Computed values

Calculations on ordered LiTa0.5Nb0.5O3 [C2, No. 5] with LDA yield a cell length a of 4.992 angstrom, a lattice constant b of 9.522 angstrom, a length of lattice vector c of 4.932 angstrom, a D_calc of 5.587 g/cm3 and a ⟨dNN⟩ of 1.970 angstrom.
With PBE, we obtain for CoIr2Si6 [P-3m1, No. 164] (uniaxial strain ∥ [1-100]: -2%) a cell length a of 3.909 angstrom, a length of lattice vector c of 9.846 angstrom, a D_calc of 7.688 g/cm3, a ⟨dNN⟩ of 2.377 angstrom, a largest Si–ligand distance in the first coordination shell of 2.970 angstrom and a mean transverse strain ε_trans of 0.735 %.
With PBEsol, we obtain for Al6PAs5 [P3m1] a cell length a of 3.991 angstrom, a length of lattice vector c of 19.54 angstrom, a D_calc of 3.495 g/cm3 and a ⟨dNN⟩ of 2.434 angstrom.
Calculations on half-Heusler VFeSb with PBE yield a cell length a of 5.795 angstrom, a D_calc of 7.801 g/cm3 and a ⟨dNN⟩ of 2.509 angstrom. In experiments on it, a = 5.82 Å (powder).
Calculations on InI [Cmcm] (+0.8% uniaxial strain along [010]) with r2SCAN yield a cell length a of 4.871 angstrom, a lattice constant b of 12.99 angstrom, a length of lattice vector c of 4.814 angstrom, a D_calc of 5.271 g/cm3, a ⟨dNN⟩ of 3.233 angstrom and a minimum distance from I to its nearest neighbors of 3.233 angstrom. Experimentally, InI (Cmcm) has a = 4.763, b = 12.781, c = 4.909 Å (diffraction, on the paper's own axes). Experimentally, unstrained InI (Cmcm) has a density of 5.3 g/cm³.
Calculations on ordered Si0.5Ge0.5 [P3m1, No. 156] with PBEsol yield a cell length a of 3.914 angstrom, a length of lattice vector c of 12.92 angstrom, a D_calc of 3.903 g/cm3, a ⟨dNN⟩ of 2.392 angstrom, a minimum distance from Ge to its nearest neighbors of 2.401 angstrom and a largest Ge–ligand distance in the first coordination shell of 2.463 angstrom.
With PBE, we obtain for VZn3 [Pm-3m, No. 221] a cell length a of 3.829 angstrom, a D_calc of 7.310 g/cm3 and a ⟨dNN⟩ of 2.707 angstrom. Measurements on it find a = 3.848 Å (diffraction).
With PBE, we obtain for La2PbS4 [I-42d] (+1.5% uniaxial strain along [110]) a cell length a of 8.859 angstrom, a length of lattice vector c of 8.761 angstrom, a D_calc of 5.926 g/cm3, a ⟨dNN⟩ of 2.918 angstrom, a minimum distance from Pb to its nearest neighbors of 2.999 angstrom and a largest Pb–ligand distance in the first coordination shell of 3.215 angstrom.